Calculated properties

BaSrW2O8 (space group I-4) by GGA-PBEsol => longitudinal sound speed in the polycrystalline material 4.022 km s⁻¹, S-wave velocity of the polycrystalline material 2.097 km s⁻¹, Debye temperature from elastic wave velocities 280.3 K
Ti$_{5}$W$_{4}$ (space group P-3m1) by HSE => calculated band gap 0.00 eV
Ti$_{3}$Pb (space group P6$_{3}$/mmc) by r²SCAN+rVV10 => ΔE$_{f}$ -0.14 eV/atom
Zr$_{6}$Ta$_{3}$Ir$_{2}$Rh (space group Cmmm), (100) in-plane biaxial strain of +2.25% by r²SCAN => lowest zone-center optical phonon frequency (negative if imaginary) 13.16 cm-1
HgIn$_{2}$Te$_{3}$Se (space group Cm) by AM05 => electron band mass 0.08 m_e
Ti$_{3}$NbIr$_{2}$ (space group Cmmm) by r²SCAN => cell volume per atom 15.4 Å^3/atom
α-beryllia, +6.75% [1-100]/[11-20] shear strain by HSE => calculated band gap 9.37 eV; vs experimental value: unstrained BeO (P63mc): band gap 10.5 eV
BAl3P3Sb (space group Amm2) by PET-OMat-S (machine-learned potential) => VRH shear modulus G 49.12 GPa, E$_{VRH}$ 122.8 GPa, Poisson's ratio from the Hill-averaged bulk and shear moduli 0.250, Vickers hardness (empirical model) 7.418 GPa, longitudinal sound speed in the polycrystalline material 6.863 km s⁻¹, S-wave velocity of the polycrystalline material 3.964 km s⁻¹
MgBe$_{2}$ZnS$_{4}$ (space group P-42m), (001) in-plane biaxial strain of +2% by HSE => unit cell dimension a 5.243 Å, unit-cell parameter c 5.220 Å, mass density 2.731 g/cm3, mean NN distance 2.220 Å, shortest Zn–neighbor distance in the first coordination shell 2.349 Å, distance from zinc to the furthest atom in its first coordination sphere 2.349 Å
Cs$_{2}$GeF$_{2}$Cl$_{4}$ (space group I4/mmm), 3 GPa by HSE06+BSE => E$_{b}$ (lowest direct exciton) 1.357 eV, refractive index n at 589 nm with electron-hole interaction 1.792
Sc$_{3}$In$_{2}$GaN$_{6}$ (space group P3m1), +2.25% [1-100]/[0001] shear strain by GGA-PBEsol (remark: doubtful) => average ε$_{∞}$ 6.894, n$_{∞}$ (orientational average) 2.626
BaTiNb$_{2}$O$_{8}$ (space group P-3m1), -3% [11-20] uniaxial strain by r²SCAN (remark: without LO-TO splitting) => highest-frequency Γ mode without LO–TO splitting 974 cm-1
Ba$_{2}$AuO$_{2}$Br (space group R-3m) by vdW-DF2 => calculated band gap 2.45 eV
Mg$_{4}$RhPd$_{2}$Au (space group R-3m), +1% [0001] uniaxial strain by GGA-PBEsol => electronic density of states near the Fermi level (within about 0.2 eV) 0.423 states/eV per atom, energy relative to the unstrained structure 0.787 meV/atom, σ (uniaxial, tension positive) 1.612 GPa
ordered Sn$_{0.375}$Si$_{0.625}$ (space group I-42m) by GW (G0W0@r²SCAN) => calculated E$_{g}$^dir 1.108 eV
In$_{2}$Ga$_{2}$P$_{3}$Sb (space group Cmm2) by PET-OMAD-S (machine-learned potential) => VRH shear modulus G 30.41 GPa, E$_{VRH}$ 78.48 GPa, Poisson's ratio from the Hill-averaged bulk and shear moduli 0.290, Vickers hardness (empirical model) 4.593 GPa, longitudinal sound speed in the polycrystalline material 4.577 km s⁻¹, S-wave velocity of the polycrystalline material 2.488 km s⁻¹
Cd$_{3}$Hg$_{2}$SeTe$_{4}$ (space group R3m), (10-10) in-plane biaxial strain of -2.4% by GGA-PBEsol => energy relative to the unstrained structure 7.497 meV/atom, mean in-plane stress σ$_{∥}$ (positive = tensile) -1.513 GPa
RuPtZnAl (space group F-43m) by N12 => cell volume per atom 13.5 Å^3/atom
Sn$_{2}$MnO$_{4}$ (space group P4$_{2}$/mbc) by r²SCAN (remark: not the ground state) => lowest zone-center optical phonon frequency (negative if imaginary) 38.29 cm-1
Ca$_{6}$TiS$_{8}$ (space group Fm-3m) by HSE => calculated E$_{g}$^dir 2.526 eV
GaSiO$_{3}$ (space group P-31m) by r²SCAN => electron band mass 0.41 m_e
TiCoCuSn (space group F-43m) by MN15 => calculated E$_{g}$^dir 2.761 eV
Be$_{2}$Zn$_{3}$SSe$_{4}$ (space group R3m) by SevenNet-0 (machine-learned potential) (remark: without LO-TO splitting) => highest-frequency Γ mode without LO–TO splitting 516 cm-1
NiCu$_{2}$In (space group P4/mmm) by PET-OMat-S (machine-learned potential) => cell volume per atom 13.8 Å^3/atom
K2HgSnSe4 (space group I-42m) by HSE => cell volume per atom 29.6 Å^3/atom; vs experimental value: volume 28.27 Å³/atom (diffraction)
VGaFe$_{2}$ (space group P4/mmm) by HSE => calculated band gap 0.00 eV
SrNbNO$_{2}$ (space group P4mm) by HSE => calculated E$_{g}$^dir 3.260 eV; vs experimental value: SrNbNO2 (alloy, I4/mcm): band gap 1.9 eV (optical absorption edge)
KTlSeS (space group Ima2), +2.25% [010] uniaxial strain by GGA-PBEsol => lowest zone-center optical phonon frequency (negative if imaginary) 40.88 cm-1
AuInPd (space group F-43m) by HSE12 (remark: doubtful: the cell and its end members may not have kept one structure) => ΔE$_{mix}$ vs. Fm-3m AuIn$_{2}$ and Fm-3m AuPd$_{2}$ -289.9 meV/atom
zinc metavanadate (space group C2), +5.4% [010]/[001] shear strain by BLYP => energy relative to the unstrained structure 4.050 meV/atom, shear stress component 1.663 GPa
ZnAl2Se4 (space group I-42m), +1% biaxial strain in the (110) plane by PET-MAD-S 1.6+D3(BJ) (machine-learned potential) (remark: without LO-TO splitting) => highest-frequency Γ mode without LO–TO splitting 413 cm-1
GaBNAs (space group P-6m2), (0001) in-plane biaxial strain of -2% by HSE06+D3 => strain along the (0001) plane normal -0.146 %